Sn2GeSiO8 (space group I-4, tetragonal) by SevenNet-l3i5+D3(BJ) (machine-learned potential) => volume 10.3 Å³ per atom
SrCaSn2O6 (space group P4/mmm, tetragonal) by CHGNet 0.3.0 (machine-learned potential) => volume 13.7 Å³ per atom
TaSi5C5Sn (space group P3, trigonal), -1.5% [11-20] uniaxial strain by PET-OMat-S (machine-learned potential) => volume 12.3 Å³ per atom
Heusler Rh2CuSn (space group Fm-3m, cubic) by r²SCAN => volume 14.6 Å³ per atom [measured: volume = 14.51 Å³/atom (diffraction)]
TaTiPd2Si4 (space group Pm, monoclinic) by r²SCAN => volume 15.1 Å³ per atom
h-ScN (space group P63/mmc) by PBE => volume 13.5 Å³ per atom [measured: ScN (Fm-3m): volume = 10.94 Å³/atom (diffraction)]
VNb (space group P21/m, monoclinic) by PET-OMat-S (machine-learned potential) => volume 16.0 Å³ per atom
Ga6AlInP8 (space group Pm, monoclinic), -0.8% [010] uniaxial strain by PBE => volume 21.4 Å³ per atom
Ni6BSi2 (space group P-62m, hexagonal) by PBE => volume 10.3 Å³ per atom [measured: volume = 10.38 Å³/atom (diffraction)]
NaTlO (space group P63mc, hexagonal), +1% isotropic strain within the (0001) plane by r²SCAN => volume 20.4 Å³ per atom
Cs2Ge2Cl3Br3 (space group P-4m2, tetragonal) by PBEsol => volume 30.6 Å³ per atom
antifluorite potassium telluride, at p = 1 GPa by PBEsol => volume 41.7 Å³ per atom [measured: K2Te (Fm-3m) at ambient pressure: volume = 46.50 Å³/atom (diffraction)]
KTaS3 (space group Pm-3m) by CHGNet 0.3.0 (machine-learned potential) => volume 22.9 Å³ per atom
BAl2N3 (space group I-4m2, tetragonal) by PET-MAD-S 1.6 (machine-learned potential) => volume 8.8 Å³ per atom
β-Sn (space group I41/amd) by r²SCAN => volume 27.6 Å³ per atom [measured: volume = 27.05 Å³/atom (diffraction)]
TiSn3O8 (space group I-42m) by PBEsol => volume 11.0 Å³ per atom
PbBi (space group C2/m, monoclinic), -0.8% isotropic strain within the (001) plane by PBE => volume 35.0 Å³ per atom
NaAgIn2S4 (space group C2/m, monoclinic) by PBEsol => volume 20.1 Å³ per atom
CdHgTe2 (space group P-4m2) by Stillinger-Weber (force field) => volume 33.8 Å³ per atom
Fe7Co6Ni (space group P2/m, monoclinic), -1% isotropic strain within the (001) plane by PBE => volume 11.4 Å³ per atom
Cd2PI (space group P3m1, trigonal), +1% [11-20] uniaxial strain by MACE-MPA-0 (machine-learned potential) => volume 32.7 Å³ per atom
bismuth sulfide (space group R-3m, rhombohedral) by PBE+D3(BJ) => volume 25.4 Å³ per atom [measured: Bi2S3 (Pnma): volume = 24.91 Å³/atom (diffraction)]
MgCdPI (space group P3m1), -1% biaxial strain in the (0001) plane by PET-OMAD-S+D3(BJ) (machine-learned potential) => volume 28.4 Å³ per atom
SnSi4Ge5 (space group Cm, monoclinic), -1% [001] uniaxial strain by SevenNet-0 (machine-learned potential) => volume 23.0 Å³ per atom